Computed values

α-O₄Sr₂V, niobium-for-vanadium substitution, 1 in 5
functional: r²SCAN
lattice parameter a: 3.848 angstrom
unit-cell parameter c: 12.71 angstrom
mean dopant–neighbour distance over the 6 closest atoms: 1.974 angstrom
atomic volume change ΔΩ/Ω0: 2.899 %

F₄K₂Zn (space group I4/mmm, No. 139), (001) slab, 13.0 Å film
functional: HSE06
electron affinity: 0.6 eV

ZrS2Br2 (space group P-1)
functional: rVV10
remark: without LO-TO splitting
top zone-centre optical mode: 517 cm-1

Ge₂Ni (space group Fm3̄m, No. 225), (110) slab, 10.0 Å film
functional: r²SCAN
mean nearest-neighbor separation: 2.410 angstrom
extent of the slab's atomic coordinates along the surface normal: 8.148 angstrom
closest atom–atom distance: 2.337 angstrom

BCa₂ClN₂ (space group Pnma, No. 62), (001) slab, 9.0 Å film
functional: HSE06
calculated band gap: 0.8 eV
measured: bulk BCa2ClN2 (Pnma): band gap 3.99 eV (powder, diffuse reflectance)

MnCuO2 (space group I4122)
functional: PBEsol+SOC
net magnetization: 0.9 μ_B/atom

AlGa₃P₄ (space group P3m1, No. 156), nickel-for-aluminum substitution (site 1 of 2), 1 in 6
functional: r²SCAN+rVV10
remark: doubtful: the moment doesn't fit the electron count, so bands are partly filled on this k-mesh
calculated widest gap in the density of states around EF: 0.748 eV
calculated energy of the lowest unoccupied state relative to the highest occupied state: 0.000 eV

Cd₈GaP₁₅ (space group P1, No. 1)
functional: HSE06
calculated widest gap in the density of states around EF: 0.907 eV
calculated energy of the lowest unoccupied state relative to the highest occupied state: 0.907 eV